Computed values

TaVSi3C5 (P3m1); DFT-PBEsol; electronic density of states near the Fermi level (within about 0.2 eV) 0.339 states/eV per atom
iridium silicide IrSi (P6_3/mmc); DFT-r2SCAN; formation enthalpy -0.57 eV per atom; vs experiment: IrSi (Pnma): formation enthalpy -128.8 kJ/mol, or -0.6675 eV/atom (powder, high-temperature direct synthesis calorimetry)
Ru-Co-Ni compound RuCo2Ni2 (C2/m); vdW-DF2; net spin moment 0.91 Bohr magnetons per atom
indium sulfide In2S3 (Cc), under uniaxial strain of -1.5% in the [010] direction; DFT-HSE06; maximum first-shell S–neighbour separation r_max 2.746 Å; average lateral strain 0.646 %
yttrium scandium indium nitride Y3Sc2InN6 (Pmm2); DFT (LDA); calculated band-gap energy 0.45 eV
magnesium lanthanum hafnium oxide MgLa2HfO6 (R-3), at the lattice parameters of MgLa2GeO6; TM; effective mass of electrons 1.66 m_0
nickel tantalum chloride NiTa2Cl12 (P-1); DFT-HSE06; maximum local spin moment 1.700 Bohr magnetons
tungsten titanium molybdenum telluride WTiMo2Te8 (Imm2), under uniaxial strain of +2.4% in the [010] direction, other dimensions fixed; rev-vdW-DF2; electronic density of states near the Fermi level (within about 0.4 eV) 0.500 states/eV per atom; E_strain 1.470 meV atom⁻¹; uniaxial normal stress (compression negative) 0.819 GPa
rubidium manganese hydride Rb3MnH6 (Fm-3m); DFT-PBEsol; average volume per atom 15.9 A^3/atom
B2 CoGa (Pm-3m), under uniaxial strain of +2.4% in the [001] direction; DFT-HSE06; electronic density of states near the Fermi level (within about 0.2 eV) 0.319 states/eV per atom; average band velocity magnitude at E_F 3.358 10⁵ m/s
Ba2GeO4 (Ama2); DD-RSH-CAM; calculated minimum direct band gap 6.810 eV
C2HgN2O2 (Cmce), at 4.5 GPa; HSE06+D3; unit cell dimension a 5.287 Å; unit-cell parameter b 10.83 Å; lattice parameter c 6.449 Å; D_calc 5.121 g/cc; mean NN distance 1.300 Å; shortest center-to-vertex distance in the Hg coordination polyhedron 2.022 Å; vs experiment: C2HgN2O2 (fulminate, Cmce) at ambient pressure: density 4.42 g/cm³; C2HgN2O2 (Cmce): a = 5.47, b = 10.376, c = 7.7 Å (295 K, X-ray diffraction, on the paper's own axes)
Rh-Li compound RhLi7 (Fm-3m); DFT-r2SCAN; electronic density of states near the Fermi level (within about 0.2 eV) 0.366 states/eV per atom
NaCuSe (Cmme); DFT-r2SCAN (remark: doubtful: it relaxed to a cell whose proportions differ from the given one's by over 8%); median energy of optical transitions 5.315 eV
CrPt12 (Im-3); DFT-PBEsol (remark: not the ground state); elastic constant C44 67.27 GPa; polycrystalline Poisson's ratio ν (Hill average) 0.372; polycrystalline longitudinal sound velocity 4.236 km/s; aggregate shear-wave velocity V_S 1.911 km/s; θ_D from the mean sound velocity 259.2 K
ZnGa2S2TeSe (P1); DFT-HSE06; calculated minimum direct band gap 2.505 eV; median energy of optical transitions 6.319 eV